Task: estimate the r²SCAN+rVV10 result for Ba₂CaAl₂P₄ (space group C2/m, #12) (remark: without LO-TO splitting).
Answer: highest optical phonon frequency at Γ 450 cm⁻¹

Task: estimate the DFT-r2SCAN result for LaCuOTe (space group P4/nmm, #129) (remark: without LO-TO splitting).
Answer: highest optical phonon frequency at Γ 409 cm⁻¹

Task: estimate the DFT-r2SCAN result for Mn3RhS6 (space group R-3) (remark: without LO-TO splitting).
Answer: highest optical phonon frequency at Γ 348 cm⁻¹

Task: estimate the DFT-r2SCAN result for SnSb₄O₁₂ (space group I4/mmm, #139) (remark: without LO-TO splitting).
Answer: highest optical phonon frequency at Γ 838 cm⁻¹

Task: estimate the DFT-r2SCAN result for PbErCuSe3 (space group Pnma) (remark: without LO-TO splitting).
Answer: highest optical phonon frequency at Γ 203 cm⁻¹

Q: What does DFT-r2SCAN give for CoP (space group Pnma, #62) (remark: without LO-TO splitting)?
A: The highest optical phonon frequency at Γ is 446 cm⁻¹.

Q: What does r²SCAN+rVV10 give for Ba3Te2S (space group P-3m1) (remark: without LO-TO splitting)?
A: The highest optical phonon frequency at Γ is 190 cm⁻¹.

Q: What does r²SCAN+rVV10 give for Hg3Se2S (space group Cmc21) (remark: without LO-TO splitting)?
A: The highest optical phonon frequency at Γ is 265 cm⁻¹.

Q: What does r²SCAN+U give for CuCoCrO4 (space group P4122) (remark: without LO-TO splitting)?
A: The highest optical phonon frequency at Γ is 667 cm⁻¹.

Task: estimate the DFT-r2SCAN result for 2H-Ge₀.₅Si₀.₅ (remark: without LO-TO splitting).
Answer: highest optical phonon frequency at Γ 412 cm⁻¹
Experiment gives Ge0.5Si0.5 (diamond-type random alloy, Fd-3m) a highest zone-centre phonon of 490 cm⁻¹ (film, 300 K, Raman scattering).

Q: What does r²SCAN+U give for FeIn₂TeO₈ (space group Cmmm, #65) (remark: without LO-TO splitting)?
A: The highest optical phonon frequency at Γ is 782 cm⁻¹.

Q: What does DFT-r2SCAN give for Y2GeO4(CO3) (space group P-1) (remark: without LO-TO splitting)?
A: The highest optical phonon frequency at Γ is 1466 cm⁻¹.

Q: What does DFT-r2SCAN give for Ba₄TiRu₃O₁₂ (space group R-3m, #166) (remark: has imaginary modes; without LO-TO splitting)?
A: The highest optical phonon frequency at Γ is 748 cm⁻¹.

Q: What does DFT-r2SCAN give for La₂GaN₃ (space group C2/c, #15) (remark: without LO-TO splitting)?
A: The highest optical phonon frequency at Γ is 791 cm⁻¹.

Q: What does DFT-r2SCAN give for Ag₃TiF₇ (space group R3m, #160) (remark: without LO-TO splitting)?
A: The highest optical phonon frequency at Γ is 548 cm⁻¹.

Task: estimate the DFT-r2SCAN result for Nb₃AlC₂ (space group P6₃/mmc, #194) (remark: without LO-TO splitting).
Answer: highest optical phonon frequency at Γ 637 cm⁻¹

Q: What does DFT-r2SCAN give for CaGa₂P₂ (space group P6₃/mmc, #194) (remark: without LO-TO splitting)?
A: The highest optical phonon frequency at Γ is 333 cm⁻¹.

Q: What does DFT-r2SCAN give for 4H-AlN (space group P6₃mc, #186) (remark: without LO-TO splitting)?
A: The highest optical phonon frequency at Γ is 853 cm⁻¹.
Measurements on AlN (F-43m) find a highest zone-centre phonon of 646 cm⁻¹ (film, infrared spectroscopic ellipsometry).

Q: What does r²SCAN+U give for LaMoO₄ (space group I4₁/a, #88) (remark: without LO-TO splitting)?
A: The highest optical phonon frequency at Γ is 814 cm⁻¹.

Q: What does DFT-r2SCAN give for W7Mo (space group R-3m) (remark: without LO-TO splitting)?
A: The highest optical phonon frequency at Γ is 254 cm⁻¹.

Task: estimate the DFT-r2SCAN result for Co₅Ge (space group Cmmm, #65) (remark: without LO-TO splitting).
Answer: highest optical phonon frequency at Γ 266 cm⁻¹

Q: What does DFT-r2SCAN give for Sr₂CuZnO₂Se₂ (space group P3m1, #156) (remark: without LO-TO splitting)?
A: The highest optical phonon frequency at Γ is 573 cm⁻¹.

Task: estimate the DFT-r2SCAN result for In₂AlCrS₆ (space group C2/c, #15) (remark: without LO-TO splitting).
Answer: highest optical phonon frequency at Γ 390 cm⁻¹

Task: estimate the DFT-r2SCAN result for BaBiF₇ (space group Pa-3, #205) (remark: without LO-TO splitting).
Answer: highest optical phonon frequency at Γ 546 cm⁻¹

Q: What does r²SCAN+U give for MgMnGa2O6 (space group R3) (remark: without LO-TO splitting)?
A: The highest optical phonon frequency at Γ is 684 cm⁻¹.

Task: estimate the r²SCAN+rVV10 result for Pd3P2Se6S2 (space group P-3m1) (remark: without LO-TO splitting).
Answer: highest optical phonon frequency at Γ 699 cm⁻¹

Q: What does DFT-r2SCAN give for cubic boracite Mg₃B₇O₁₃Cl (remark: has imaginary modes; without LO-TO splitting)?
A: The highest optical phonon frequency at Γ is 1275 cm⁻¹.

Q: What does DFT-r2SCAN give for KZr2(AsO4)3 (space group R-3c) (remark: without LO-TO splitting)?
A: The highest optical phonon frequency at Γ is 1009 cm⁻¹.

Q: What does r²SCAN+rVV10 give for SrCu₂F₈ (space group C2/m, #12) (remark: without LO-TO splitting)?
A: The highest optical phonon frequency at Γ is 674 cm⁻¹.

Task: estimate the DFT-r2SCAN result for ZrGe₂O₆ (space group P-31m, #162) (remark: without LO-TO splitting).
Answer: highest optical phonon frequency at Γ 768 cm⁻¹

Task: estimate the r²SCAN+U result for LiCaCoF₆ (space group C2/c, #15) (remark: has imaginary modes; without LO-TO splitting).
Answer: highest optical phonon frequency at Γ 595 cm⁻¹

Task: estimate the DFT-r2SCAN result for dolerophanite (Cu₂O(SO₄)) (remark: without LO-TO splitting).
Answer: highest optical phonon frequency at Γ 1184 cm⁻¹